Calculated properties

ReTe2 (space group Pa-3) | DFT-PBEsol | magnetization M: 0.27 Bohr magnetons per atom
ordered Bi2S1.5Se1.5, 2D sheet | PBE+D3 (remark: doubtful) | E_vac − E_VBM: 5.79 eV
3R-MoS2, at a pressure of 4 GPa | HSE06@PBE | computed smallest direct gap: 2.443 eV
Pt3Ni2Ge2Si3 (space group Cmmm) | DFT-PBE (remark: doubtful: it includes the strain energy of another functional's geometry) | E_form: -0.24 eV per atom
antifluorite Mg2Si | DFT-r2SCAN | incompressibility: 59 GPa [observed: bulk modulus 57 GPa]
CdHgZn2S4 (space group P3m1), +2% biaxial strain in the (10-10) plane, other dimensions held | DFT-PBEsol | frequency of the lowest Γ-point optical mode (negative values denote imaginary frequencies): 31.68 cm-1
Mg3Hg3Se2Te4 (space group P3m1), on the lattice of Cd3Hg3Se2Te4 | DFT-PBEsol | incompressibility: 37 GPa
FeNbO4 (space group Cmmm) | DFT-PBE (remark: doubtful: it includes the strain energy of another functional's geometry) | E_form: -2.02 eV per atom
InSbNi2O6 (space group R3) | DFT-PBEsol | magnetization M: 0.00 Bohr magnetons per atom
ordered InSe0.5S0.5, 2D sheet | DFT (LDA) | computed energy band gap: 1.86 eV
zincblende BeS (space group F-43m) | PBEsol+D3(BJ)-ATM | static dielectric constant κ: 7.2
Mo3VTe8 (space group P-6m2), ε_biax = -1.5% in the (0001) plane | rev-vdW-DF2 | maximum site-projected spin moment: 0.715 μB | energy relative to the unstrained structure: 5.133 meV/atom | average in-plane stress (tensile positive): -2.223 GPa
Al2Ga4P3As3 (space group P1) | r2SCAN+D3(BJ)-ATM | computed energy band gap: 1.71 eV
YAlGa2N4 (space group Pm) | DFT-PBE | harmonic mean of the directional hole effective masses: 2.973 mₑ | VRH shear modulus G: 61.74 GPa | aggregate Young's modulus Y (VRH): 162.7 GPa
Cd6SSe5 (space group P2/m) | DFT-PBE | mass density: 6.548 g/cm3 | mean nearest-neighbor separation: 2.813 Å | a: 7.000 Å | unit-cell edge length b: 4.030 Å | c: 9.902 Å | β (conventional cell): 90.08 deg
ordered Ta0.25Nb0.75Co2 (space group R3m), ε_biax = -1.5% in the (0001) plane | DFT-PBEsol | mean density of states in a window of roughly ±0.4 eV centred on E_F: 1.451 states/eV per atom | energy relative to the unstrained structure: 9.052 meV/atom | average in-plane stress (tensile positive): -8.188 GPa
Ba2MnVO6 (space group Pmm2), +3% equibiaxial strain in (001), other strain components zero | DFT-PBEsol | mean nearest-neighbor separation: 2.059 Å | shortest Mn–neighbor distance in the first coordination shell: 1.976 Å | distance from manganese to the furthest atom in its first coordination sphere: 2.150 Å
Ba4InNbO8 (space group C2/m), at a pressure of 3 GPa | MACE-MPA-0 (machine-learned potential) | average volume per atom: 16.8 A^3/atom
ScGaAl2Sb4 (space group Cm) | DFT-r2SCAN | average of the 4 shortest interatomic distances from the Sc site: 2.831 Å
bcc W | EAM (force field) | polycrystalline longitudinal elastic wave velocity v_l: 5.194 km/s | shear sound speed (polycrystalline): 2.869 km/s | Debye temperature from elastic wave velocities: 378.9 K [observed: longitudinal speed of sound 5.41 km/s (bulk (plate) velocity, drawn), transverse speed of sound 2.89 km/s (polycrystal, 295 K), Debye temperature 400 K (bcc)]
PNb2VO10 (space group Pm) | DFT-r2SCAN | mass density: 3.718 g/cm3 | mean nearest-neighbor separation: 1.749 Å | a: 4.863 Å | unit-cell edge length b: 3.361 Å | c: 11.80 Å | β (conventional cell): 97.92 deg
Co4NiAl5 (space group P4/m), ε_biax = -3.6% in the (001) plane | SevenNet-0 (machine-learned potential) | energy relative to the unstrained structure: 16.50 meV/atom | average in-plane stress (tensile positive): -6.184 GPa
O3-NaCoO2, at a pressure of 5 GPa | revPBE | average volume per atom: 9.6 A^3/atom
Sn2GeSe3 (space group P-3m1), +3% shear strain between [11-20] and [0001] | PET-MAD-S 1.6 (machine-learned potential) | energy relative to the unstrained structure: 3.239 meV/atom | shear stress component: 1.328 GPa
CoAg2Cu (space group Pmm2), at a pressure of 6 GPa | WC | mean density of states in a window of roughly ±0.2 eV centred on E_F: 0.905 states/eV per atom | spin polarization ratio near the Fermi energy: -65.66 % | maximum site-projected spin moment: 1.600 μB
ordered ZnS0.5Se0.5 (space group P-4m2) | AM05 | computed energy band gap: 1.84 eV
HfNbAlC (space group P-6m2), P-6m2 order with 33% unlike pairs | r2SCAN+SOC | mean density of states in a window of roughly ±0.4 eV centred on E_F: 0.299 states/eV per atom
ScInAlN3 (space group C2/m) | DFT (LDA) | a: 13.37 Å | unit-cell edge length b: 3.137 Å | c: 6.195 Å | mass density: 5.998 g/cm3 | mean nearest-neighbor separation: 2.082 Å | β (conventional cell): 102.9 deg
Fe2Co3Ni3 (space group P-4m2), ε_biax = +0.75% in the (001) plane | DFT-PBEsol | average volume per atom: 10.6 A^3/atom
Pb2HfTiO6 (space group P4mm) | PBEsol+U (remark: doubtful: it includes the strain energy of another functional's geometry) | E − E(P4/mmm): -28.07 meV/atom
wurtzite BN | PBE+D3(BJ) (remark: without LO-TO splitting) | ω_max(Γ): 1121 cm-1 [observed: BN (hexagonal, AA' stacking, P63/mmc): highest zone-centre phonon 1367 cm⁻¹ (infrared spectroscopy)]
t-Te | r2SCAN+rVV10 (remark: without LO-TO splitting) | ω_max(Γ): 137 cm-1 [observed: highest zone-centre phonon 142 cm⁻¹ (Raman)]